First-principles data

At the PBEsol level, MgScHf (P3m1, No. 156) (remark: without LO-TO splitting) shows a highest zone-center phonon frequency of 232 cm⁻¹.
According to PBEsol, TiNiCuIn (F-43m, No. 216) (remark: without LO-TO splitting) has a highest zone-center phonon frequency of 225 cm⁻¹.
According to PBEsol, Cu2Al2SeS3 (C2) (+2% uniaxial strain along [010]) (remark: without LO-TO splitting) has a highest zone-center phonon frequency of 426 cm⁻¹.
According to PET-OMat-S (machine-learned potential), Ba2TiFeO6 (Fm-3m, No. 225) (remark: without LO-TO splitting) has a highest zone-center phonon frequency of 647 cm⁻¹.
According to MACE-MPA-0 (machine-learned potential), Pt3Cd2Cu (P-3m1, No. 164) (remark: without LO-TO splitting) has a highest zone-center phonon frequency of 219 cm⁻¹.
According to HSE06, Cu2SiS3 (Imm2, No. 44) (remark: without LO-TO splitting) has a highest zone-center phonon frequency of 577 cm⁻¹.
According to r²SCAN, Hg2Cd2S3Te (R3m) (remark: without LO-TO splitting) has a highest zone-center phonon frequency of 284 cm⁻¹.
At the MACE-MPA-0 (machine-learned potential) level, Ta3Pt4 (I4/mmm, No. 139) (remark: without LO-TO splitting) shows a highest zone-center phonon frequency of 156 cm⁻¹.
At the HSE12s level, A15 V3Ge (Pm-3n) (-1.5% uniaxial strain along [001]) (remark: without LO-TO splitting) shows a highest zone-center phonon frequency of 330 cm⁻¹.
According to PET-OMat-S (machine-learned potential), CoCu3 (R-3m, No. 166) (on the lattice of CoPt3) (remark: without LO-TO splitting) has a highest zone-center phonon frequency of 157 cm⁻¹.
At the PET-MAD-S 1.6 (machine-learned potential) level, Cs2InSb (Amm2) (remark: without LO-TO splitting) shows a highest zone-center phonon frequency of 136 cm⁻¹.
According to r²SCAN, SnMgSSe (P-4m2, No. 115) (remark: without LO-TO splitting) has a highest zone-center phonon frequency of 319 cm⁻¹.
At the r²SCAN level, Hf4FeNi (P4/mmm) (on the lattice of Ti4FeNi) (remark: without LO-TO splitting) shows a highest zone-center phonon frequency of 248 cm⁻¹.
According to PBEsol, YAu2Ge2 (I4/mmm, No. 139) (at 3 GPa) (remark: without LO-TO splitting) has a highest zone-center phonon frequency of 304 cm⁻¹.
At the HSE06 level, Au2CdSnS3Se (Cm) (remark: without LO-TO splitting) shows a highest zone-center phonon frequency of 367 cm⁻¹.
At the r²SCAN level, ZrGeO4 (Pmn21, No. 31) (remark: without LO-TO splitting) shows a highest zone-center phonon frequency of 811 cm⁻¹. When ZrGeO4 (I41/a) is measured, the highest zone-centre phonon is 802 cm⁻¹ (powder, Raman spectroscopy).
According to r²SCAN, CsNdO2 (R-3m, No. 166) (at 4 GPa) (remark: without LO-TO splitting) has a highest zone-center phonon frequency of 453 cm⁻¹.
According to PBEsol, SrPtF (R-3m) (remark: without LO-TO splitting) has a highest zone-center phonon frequency of 278 cm⁻¹.
At the PET-OMAD-S (machine-learned potential) level, PtSb2 (Pnnm, No. 58) (remark: without LO-TO splitting) shows a highest zone-center phonon frequency of 196 cm⁻¹. Experiment gives PtSb2 (Pa-3) a highest zone-centre phonon of 202 cm⁻¹ (single crystal, 295 K, far-infrared reflectivity).
According to PET-OMat-S (machine-learned potential), ordered AlP0.2As0.4Sb0.4 (Imm2, No. 44) (remark: without LO-TO splitting) has a highest zone-center phonon frequency of 403 cm⁻¹.
According to PBEsol, WMoTaC3 (P-6, No. 174) (on the lattice of WMoCrC3) (remark: without LO-TO splitting) has a highest zone-center phonon frequency of 749 cm⁻¹.
At the PBEsol level, Rb2PdF5 (P4/mmm, No. 123) (remark: without LO-TO splitting) shows a highest zone-center phonon frequency of 535 cm⁻¹.
At the r²SCAN level, CsK2TlCl4 (P2/m, No. 10) (+2.4% biaxial strain in the (001) plane) (remark: without LO-TO splitting) shows a highest zone-center phonon frequency of 151 cm⁻¹.
According to r²SCAN, LaYO4 (P1, No. 1) (+4.5% biaxial strain in the (010) plane) (remark: without LO-TO splitting) has a highest zone-center phonon frequency of 847 cm⁻¹.